DFT results

Compound	Symmetry	System	Functional	Remark	Result	observed
Fe₂PtMn₃Ni₂	R3m, #160	-	GGA-PBEsol	doubtful	N(E) within ~0.2 eV of EF 1.242 states/eV per atom; spin polarization near the Fermi level -10.81 %; largest local spin magnetic moment μ_spin 1.975 μ_B	-
Ru₃Se₄	R-3m, #166	-	rev-vdW-DF2	-	N(E) within ~0.2 eV of EF 1.172 states/eV per atom	-
PbHgSe2	P4/mmm	-	LDA	-	N(E) within ~0.2 eV of EF 0.315 states/eV per atom; mean Fermi speed 5.771 10⁵ m/s	-
La2HfRh4Ge3	P-4m2	-	r2SCAN-L	-	N(E) within ~0.2 eV of EF 0.520 states/eV per atom	-
Cu₂NiSn	P4/mmm, #123	-	HSE	-	N(E) within ~0.2 eV of EF 0.300 states/eV per atom; mean Fermi speed 10.16 10⁵ m/s	-
NiRhAl4	Cmmm	-	mBEEF	-	N(E) within ~0.2 eV of EF 0.232 states/eV per atom	-
Ga₅N₄As	R3m, #160	-	GGA-PBEsol	-	N(E) within ~0.2 eV of EF 0.184 states/eV per atom	-
HfTa₃V₄	P4/mmm, #123	-	TPSS	-	N(E) within ~0.2 eV of EF 1.819 states/eV per atom	-
Pd₃In	Pm-3m, #221	-	SCAN+rVV10	-	N(E) within ~0.2 eV of EF 0.765 states/eV per atom; mean Fermi speed 3.745 10⁵ m/s	-
ZrTi5AlAs2	Amm2	on the lattice of Hf5ZrAlAs2	GGA-PBEsol	-	N(E) within ~0.2 eV of EF 0.536 states/eV per atom	-
Mg₃La₃Pt₂Ag	P-62m, #189	-	vdW-DF2	-	N(E) within ~0.2 eV of EF 0.760 states/eV per atom	-
Pt₂RuAl₄	R3m, #160	-	r²SCAN	doubtful: the average over energy may be far from the value at the Fermi level itself, and can even change the other way	N(E) within ~0.2 eV of EF 0.531 states/eV per atom	-
Fe₃Sn	Pm-3n, #223	-	HSE	-	N(E) within ~0.2 eV of EF 0.246 states/eV per atom; spin polarization near the Fermi level -45.37 %; largest local spin magnetic moment μ_spin 2.987 μ_B	Fe3Sn (P63/mmc): ordered moment 2.2 μB (for Fe, saturation magnetisation)
CoNi₃	I4/mmm, #139	-	PBEsol+SOC	-	N(E) within ~0.2 eV of EF 1.282 states/eV per atom; largest local spin magnetic moment μ_spin 1.688 μ_B; largest orbital moment magnitude on any atom 0.078 μ_B	CoNi3 (alloy, Fm-3m): ordered moment 1.9 μB (for Co, neutron diffuse scattering)
Ca4Zn2N2BiSb	P4/mmm	-	GGA-PBEsol	-	N(E) within ~0.2 eV of EF 0.101 states/eV per atom; G_VRH 49.01 GPa; E_VRH 119.2 GPa; single-crystal elastic constant C11 113.1 GPa; single-crystal elastic constant C12 34.55 GPa; single-crystal elastic constant C13 53.11 GPa	-
A15 Cr₃Ru	Pm-3n, #223	-	HSEsol	-	N(E) within ~0.2 eV of EF 0.971 states/eV per atom; G_VRH 113.0 GPa; E_VRH 303.1 GPa; single-crystal elastic constant C11 496.2 GPa; single-crystal elastic constant C12 228.6 GPa; single-crystal elastic constant C44 101.0 GPa	-